Formula, Symmetry, Case, Method, Remark, Calculated band gap [eV], measured
Li2HfF6, P-31m, at 9 GPa, HISS+SOC, -, 11.14, -
BaSr2AlO4F, I4/mcm, (110)-plane biaxial strain: -0.8%, PBEsol, -, 4.57, -
MgAu2Ga, P63/mmc, -, PBEsol, -, 0.00, -
In7P3As3Sb, Imm2, -, HSE06, -, 0.52, -
Fe6C3N2, R-3m, -, HSE06, -, 0.00, -
Sn4Ta4TeSe3, I4mm, -, r²SCAN+rVV10+SOC, -, 0.00, -
Li2Ni2TeO6, C2/m, -, HSE06, not the ground state, 3.67, -
Hf2NbS5Te, Cm, -1.5% uniaxial strain along [100], HSE06+D3(BJ), -, 0.00, -
RaSrSTe, R3m, -, DD-PBE0, -, 2.76, -
Pb7SnSe8, Fm-3m, (001)-plane biaxial strain: +1%, HSE06, -, 0.43, -
C12H8O2S, C2/c, at 1 GPa, HSE06+D3, -, 3.70, -
TiRhPdGa, F-43m, -, HSE06, -, 0.00, -
FeCoNi4Zn2C2, I4/mmm, -, SCAN, -, 0.00, -
C29H23OP, Cc, under an applied pressure of 1 GPa, r²SCAN+D3(BJ), doubtful: the cell isn't fully relaxed, 3.71, -
Nb3Au, Pm-3n, "+1.5% uniaxial strain along [001], other dimensions held", r2SCAN, -, 0.00, "unstrained Nb3Au (Pm-3n): band gap = 0 eV (a metal, no gap)"
Zr3In2, R-3m, under an applied pressure of 2 GPa, WC, -, 0.00, -